{"formula": "hexagonal MnTe (manganese monotelluride)", "sg": "P63/mmc", "case": "-1% isotropic strain within the (0001) plane", "xc": "MACE-MPA-0 (machine-learned potential)", "energy relative to the unstrained cell [meV/atom]": 1.093, "mean in-plane stress, positive in tension [GPa]": -0.735}
{"formula": "tetragonal Al2 In1 N4 Sc1", "sg": "I-4m2", "case": "at the lattice parameters of YScAl2N4", "xc": "v2-sregTM", "hole mass (harmonic mean over directions) [m_e]": 0.395}
{"formula": "rock-salt mercury(II) selenide", "case": "initial structure: rock salt", "xc": "MS2", "calculated band gap [eV]": 0.00, "experimental value": "HgSe (F-43m): band gap 0.0 eV (zero-gap material)"}
{"formula": "L10 NiFe", "sg": "P4/mmm", "xc": "M06-SX", "density of states within about 0.2 eV of the Fermi level [states/eV per atom]": 0.321, "spin polarisation near the Fermi level [%]": -44.08, "largest spin moment on one atom [μB]": 3.146, "experimental value": "NiFe (alloy, Fm-3m): ordered moment 2.6 μB (for Fe, neutron diffuse scattering)"}
{"formula": "RbKNaP", "sg": "P63mc", "xc": "r²SCAN", "onset of strong absorption (10 per μm) [eV]": 1.934, "reflectance at 589 nm [%]": 33.21, "refractive index at 589 nm": 3.356, "extinction coefficient at 589 nm": 1.060, "refractive index at 193 nm": 0.755, "extinction coefficient at 193 nm": 0.888}
{"formula": "orthorhombic I4 K1 Tl3", "sg": "Cmmm", "xc": "SevenNet-0 (machine-learned potential)", "remark": "without LO-TO splitting", "highest zone-center phonon [cm⁻¹]": 87}
{"formula": "trigonal Se5 Sn2 Te1 Zr1", "sg": "P3m1", "xc": "LDA", "remark": "doubtful: it includes the strain energy of another functional's geometry", "formation energy [eV per atom]": -0.63}
{"formula": "monoclinic Fe1 Pd8 Pt3", "sg": "P2/m", "xc": "EAM (force field)", "bulk modulus [GPa]": 239}